{"compound": "Nb3Te4(0001) surface", "space_group": "P6_3/m", "system": "7.3 Å film", "measured": "bulk Nb3Te4 (Nb3Te4 type, P63/m): band gap 0 eV (a metal, no gap)", "method": "PBE", "calculated energy gap [eV]": 0.00}
{"compound": "MgSiO3", "space_group": "C2/m", "system": "(100) surface, 12.6 Å film", "measured": "bulk MgSiO3 (enstatite, Pbca): band gap 8.8 eV (300 K, normal-incidence specular reflectance)", "method": "HSE06@PBE", "calculated energy gap [eV]": 6.31}
{"compound": "AgCuLa2Si2(11-20) surface", "space_group": "P-6m2", "system": "4.2 Å film", "method": "PBEsol", "calculated energy gap [eV]": 0.15}
{"compound": "brookite O2Ti(010) surface", "space_group": "Pbca", "system": "13.8 Å film", "measured": "bulk O2Ti (brookite, Pbca): band gap 3.2 eV (direct)", "method": "AM05", "calculated energy gap [eV]": 2.32}
{"compound": "Li2O", "space_group": "Fm-3m", "system": "(110) surface, 14.7 Å film", "measured": "bulk Li2O (Fm-3m): band gap 8.0 eV", "method": "PBEsol", "calculated energy gap [eV]": 3.58}
{"compound": "ordered Si0.5Ge0.5(11-20) surface", "space_group": "P-3m1", "system": "7.9 Å film, hydrogen-capped", "measured": "Si0.5Ge0.5 (alloy, amorphous): optical gap 1.45 eV (film, hydrogenated a-Si,Ge:H, about 50 at.% Ge, glow discharge, Tauc plot)", "method": "PBE", "calculated energy gap [eV]": 1.43}
{"compound": "wurtzite GaN", "space_group": "P63mc", "system": "(10-10) surface, 11.2 Å film", "measured": "bulk GaN (hexagonal, P63mc): band gap 3.36 eV (300 K)", "method": "HSE06@PBE", "calculated energy gap [eV]": 2.64}
{"compound": "zinc-blende GaAs", "space_group": "F-43m", "system": "(110) surface, 4.1 Å film", "measured": "bulk GaAs (cubic, F-43m): band gap 1.4 eV (298 K)", "method": "WC", "calculated energy gap [eV]": 1.56}